We ran r²SCAN on a neutral germanium monovacancy in tetragonal WGeSi in I4mm, no. 107 (27-site supercell, all Δμ = 0 relative to the elemental phases) (remark: doubtful: it includes the strain energy of another functional's geometry) and found that its E_form is 2.02 eV.
We ran PET-OMat-S (machine-learned potential) on monoclinic Ag3Zn in C2/m, no. 12 and found that its volume is 17.1 Å³ per atom.
We ran PBE on NiZnSn2 in P-3m1 and found that its formation energy is -0.14 eV atom⁻¹.
When a monoclinic ordered Sc0.6In0.4N(100) slab in C2/m, no. 12 (d_slab = 18.6 Å) is calculated with PBEsol, the E_vac − E_CBM is 3.56 eV.
We ran PBEsol on cadmium incorporated on the indium sublattice in monoclinic In2AuSb3 in Cm, no. 8 (on 1 of 10 sublattice sites) and found that its average DOS within approximately ±0.4 eV of the Fermi level is 0.491 states/eV per atom.
We ran PBE on L12 PdPt3 and found that its transverse acoustic velocity vT in polycrystalline form is 1.794 km/s and its Debye temperature ΘD from the average sound velocity is 241.9 K.
When molybdenum incorporated on the tungsten sublattice in a sheet of WTe2 (on 1 of 12 sublattice sites) is calculated with PBE, the IP is 4.66 eV.
When hexagonal BaSn5 in P6/mmm, no. 191 is calculated with PBEsol (remark: doubtful), the average DOS within approximately ±0.2 eV of the Fermi level is 0.399 states/eV per atom.
When monoclinic CuGaSSe in Cc, no. 9 is calculated with SevenNet-l3i5 (machine-learned potential) (remark: without LO-TO splitting), the highest-frequency Γ mode without LO–TO splitting is 310 cm-1.
We ran MACE-MPA-0 (machine-learned potential) on a tetragonal IrO2(001) slab in P42/mnm, no. 136 (d_slab = 8.0 Å) and found that its specific surface energy is 2.24 J/m2.
We ran GFN1-xTB (tight binding) on As substituting for Se in 2H-WSe2 in P63/mmc (1 in 16) and found that its theoretical maximum gap around the Fermi energy is 0.381 eV and its theoretical electronic gap between occupied and empty levels is 0.000 eV. In experiments on undoped WSe2 (2H, P63/mmc), the band gap is 1.3 eV (time-resolved ARPES).
When a neutral tin antisite on the lead site in rhombohedral PbSnS2 in R-3m, no. 166 (28 atoms per supercell) is calculated with HSE06@PBE, the theoretical electronic gap between occupied and empty levels is 0.141 eV.
When a tetragonal IrRu2NiGe2(001) slab in P-4m2, no. 115 (d_slab = 6.2 Å) is calculated with PBEsol, the E_vac − EF is 4.60 eV.
When the (110) surface of CsCl-type CsAu in Pm-3m (15.5 Å film) is calculated with PET-OMAD-S (machine-learned potential), the specific surface energy is 0.17 J/m2.
When a rhombohedral TiSiC2(11-20) slab in R3m, no. 160 (d_slab = 6.3 Å) is calculated with PBE, the theoretical VBM–CBM gap is 0.75 eV.
When a MnP-type PtSi(100) slab (d_slab = 5.6 Å) is calculated with LDA, the average DOS within approximately ±0.2 eV of the Fermi level is 0.553 states/eV per atom.
When tetragonal LaRhGe3 in I4mm, no. 107 is calculated with MS2, the average DOS within approximately ±0.2 eV of the Fermi level is 0.330 states/eV per atom.
When monoclinic ordered In0.5Ga0.25Al0.25N in Pm, no. 6 is calculated with LDA (remark: doubtful: it includes the strain energy of another functional's geometry), the formation energy is -0.85 eV atom⁻¹.
We ran PBE on rhombohedral Mo in R-3m, no. 166 and found that its volume is 15.8 Å³ per atom. Measurements on Mo (Im-3m) find a volume of 15.58 Å³/atom (diffraction).
When a rhombohedral NaCrSe2(11-20) slab in R-3m, no. 166 (d_slab = 7.4 Å) is calculated with PBEsol, the maximum spin magnetic moment on a single atom is 2.851 Bohr magnetons.
When tetragonal CoNiCu2 in I-4m2, no. 119 is calculated with EAM (force field), the minimum optical phonon frequency ω_min at the Γ point (imaginary modes negative) is 192.2 cm-1.
We ran LDA on the (11-20) surface of CSi3 in P3m1 (3.4 Å film) and found that its IP is 4.77 eV.
When hexagonal Ti3Co3GeSi2 in P-62m, no. 189 is calculated with PET-OMat-S (machine-learned potential), the polycrystalline shear modulus in the Voigt-Reuss-Hill approximation is 86.69 GPa, the Hill Young's modulus EH is 222.5 GPa, the elastic stiffness c11 is 273.1 GPa, the elastic stiffness c12 is 104.0 GPa, the elastic stiffness c13 is 134.1 GPa and the elastic stiffness c33 is 248.6 GPa.
We ran PET-OMat-S (machine-learned potential) on tetragonal Zr2Co2BiSb in P-4m2, no. 115 and found that its formation energy referenced to the F-43m phases of ZrCoBi and ZrCoSb is 5.051 meV/atom.